Calculated properties

HSE12s+SOC gives the point defect As_P in Au2RbPSe4 (space group I222, #23) (sublattice concentration 1/4) a computed maximum bandgap in the neighbourhood of the Fermi energy of 1.456 eV and a computed HOMO-LUMO gap of 1.456 eV.
OFR2 gives the neutral point defect Cs_Rb in PtRbCsC2 (space group P3m1, #156) (30 atoms/cell) a computed maximum bandgap in the neighbourhood of the Fermi energy of 1.219 eV and a computed HOMO-LUMO gap of 1.219 eV.
DFT-HSE06 gives K2MoO3S (space group P-1) a computed maximum bandgap in the neighbourhood of the Fermi energy of 4.167 eV and a computed HOMO-LUMO gap of 4.167 eV.
DD-RSH-CAM predicts that the neutral point defect v_Sr in SrTe2 (space group Pnma, #62) (24 atoms/cell) has a computed maximum bandgap in the neighbourhood of the Fermi energy of 0.862 eV.
Measurements on undoped TiZnO3 (R-3) find a band gap of 3.1 eV. DFT-HSE06 predicts that the point defect Mn_Zn in LiNbO3-type TiZnO3 (with 25% manganese) has a computed maximum bandgap in the neighbourhood of the Fermi energy of 3.015 eV, a computed HOMO-LUMO gap of 3.015 eV, a net spin magnetic moment per cell of 5 μB and a highest spin magnetic moment among all atomic sites of 4.526 μB.
DFT-r2SCAN gives the neutral point defect v_Ga (site 2 of 2) in AlGaBP3 (space group Cm, #8) (36 atoms/cell) a computed maximum bandgap in the neighbourhood of the Fermi energy of 0.833 eV and a computed HOMO-LUMO gap of 0.000 eV.
GW (G0W0 from r2SCAN) gives the neutral point defect v_Te in Mo2SSe2Te (space group P3m1, #156) (24 atoms/cell) a computed maximum bandgap in the neighbourhood of the Fermi energy of 0.765 eV and a computed HOMO-LUMO gap of 0.765 eV.
DFT (LDA) gives SnPb5Se3Te3 (space group Cm, #8) a computed maximum bandgap in the neighbourhood of the Fermi energy of 0.454 eV and a computed HOMO-LUMO gap of 0.454 eV.
DD-RSH-CAM predicts that the point defect In_Al in AlGaSc2N4 (space group I-4, #82) (sublattice concentration 1/4) has a computed maximum bandgap in the neighbourhood of the Fermi energy of 4.580 eV and a computed HOMO-LUMO gap of 4.580 eV.
Experiment gives Sn3O4 (P21/c) a band gap of 2.46 eV (powder, nanostructure, UV-vis diffuse reflectance). HSE12s gives Sn3O4 (space group P21/c, #14) a computed maximum bandgap in the neighbourhood of the Fermi energy of 2.722 eV and a computed HOMO-LUMO gap of 2.722 eV.
DFT-HSE06 predicts that the neutral point defect Sc_In in In2Sc3YN6 (space group P2/m, #10) (24 atoms/cell) has a computed maximum bandgap in the neighbourhood of the Fermi energy of 1.821 eV and a computed HOMO-LUMO gap of 1.821 eV.
Experimentally, undoped Na2GeSe3 (P21/c) has a band gap of 2.6 eV (absorption edge in optical transmission). DFT-HSE06 predicts that As substituting for Se (site 2 of 3) in Na2GeSe3 (space group P21/c) (1 in 24) has a computed maximum bandgap in the neighbourhood of the Fermi energy of 1.309 eV, a computed HOMO-LUMO gap of 1.309 eV, a net spin magnetic moment per cell of 1 μB and a highest spin magnetic moment among all atomic sites of 0.395 μB.